orthorhombic ordered ZrTa₀.₅Nb₀.₅N₂ (Pmm2) by DFT (LDA) => near-Fermi-level density of states (DOS, window half-width ≈ 0.4 eV) 0.346 states/eV per atom
In3NP2 (P3m1) by DFT (PBEsol) => atomic volume 21.9 A^3/atom
TiAl₂, thin film exposing the (010) face, ca. 12 Å thick, outermost aluminum exchanged for iridium by DFT (LDA) => near-Fermi-level density of states (DOS, window half-width ≈ 0.2 eV) 0.770 states/eV per atom
Ti2CN (R-3m), (10-10) surface, 5.2 Å film by PET-OMat-S (machine-learned potential) => surface energy σ 3.32 J m⁻²
orthorhombic Ag₂GeS₃ (Cmc2₁), (010) surface plane, slab thickness = 10.4 Å by DFT (PBEsol) => avg. NN distance r_NN 2.285 Å, slab thickness d between the centres of the outermost atoms 8.474 Å, min. internuclear distance 2.134 Å
orthorhombic SrSiN₂ (Cmce) by GLLB-SC => hole effective mass (harmonic mean over directions) 1.091 m_e
rhombohedral ordered In₀.₅Ga₀.₅N (R3m), (112̄0) surface plane, slab thickness = 10.2 Å by DFT (PBE) => avg. NN distance r_NN 1.980 Å, slab thickness d between the centres of the outermost atoms 8.904 Å, min. internuclear distance 1.878 Å
orthorhombic Al₃PAs₂ (C222) by DFT (r2SCAN) => theoretical largest E_g near the Fermi energy 1.677 eV, theoretical gap between the highest occupied and lowest unoccupied levels 1.677 eV
rhombohedral BiFe₂AlO₆ (R3), substitutional Sn impurity at the Fe site (site 1 of 2), 1 in every 8 substituted by DFT (PBE) => substitutional energy -0.28 eV
rhombohedral ordered In₀.₅Ga₀.₅Se₀.₅Te₀.₅ (R3m), neutral In vacancy, +1% biaxial strain in the (0001) plane of the ordered structure, 28-atom supercell by DFT (LDA) (remark: doubtful) => total magnetic moment per cell 0.003 μB, maximum site-projected spin moment 0.001 μB
Ba3Zr2O7 (I4/mmm) by DFT (r2SCAN) => a-axis length 4.205 Å, c-axis length 21.85 Å
orthorhombic ordered GaAs₀.₇₅Sb₀.₂₅ (Pmm2) by DFT (PBEsol) => ΔH_f -0.24 eV/atom
rhombohedral ordered Hf₀.₅Zr₀.₅C (R3̄m), (112̄0) surface plane, slab thickness = 8.2 Å by DFT (PBE) => work function φ 3.65 eV
α-molybdenum diboride (P6/mmm) by DFT (r2SCAN) => ΔH_f -0.27 eV/atom; vs measured: formation enthalpy -96.3 kJ/mol (hexagonal, 298 K)
hexagonal MnCoSn (P6₃/mmc) by DFT (PBEsol) => net magnetic moment μ 1.14 μB/atom; vs measured: saturation moment per atom 0.7 μB (Ni2In type)
trigonal MgZn₂S₃ (P3m1), (112̄0) surface plane, slab thickness = 3.9 Å by DFT (PBEsol) => electron affinity 3.29 eV
cubic gallium monophosphide, (110) surface plane, slab thickness = 15.4 Å by PBE+D3(BJ) => surface energy σ 1.02 J m⁻²; vs measured: surface energy 1.9 J/m² (zinc-blende, (110) face)
monoclinic MnNiP₂S₆ (C2) by rev-vdW-DF2 => a-axis length 5.883 Å, unit cell dimension b 10.20 Å, c-axis length 6.614 Å
zinc-blende aluminium antimonide, (110) surface plane, slab thickness = 8.8 Å by HSE06@PBE => E_vac − E_VBM 5.17 eV; vs measured: ionisation energy 5.22 eV ((110) face)
CsCl-type caesium iodide, neutral I vacancy, simulation box of 32 atoms by PBE+D3(BJ) (remark: doubtful) => total magnetic moment per cell 0.022 μB, maximum site-projected spin moment 0.002 μB
hexagonal lanthanum oxysulphide (P3̄m1), (112̄0) surface plane, slab thickness = 8.0 Å by DFT (PBEsol) => avg. NN distance r_NN 2.408 Å, slab thickness d between the centres of the outermost atoms 6.117 Å, min. internuclear distance 2.258 Å
tetragonal Nb₂Ti₂C₃N (I4/mmm) by DFT (PBEsol) => atomic volume 10.4 A^3/atom
willemite-II trisilicon tetranitride, neutral N vacancy, 28-atom cell, N-rich growth conditions by MACE-MPA-0 (machine-learned potential) => defect formation energy 4.32 eV
monoclinic In₂Al₂S₅O (C2) by SevenNet-0 (machine-learned potential) => atomic volume 18.4 A^3/atom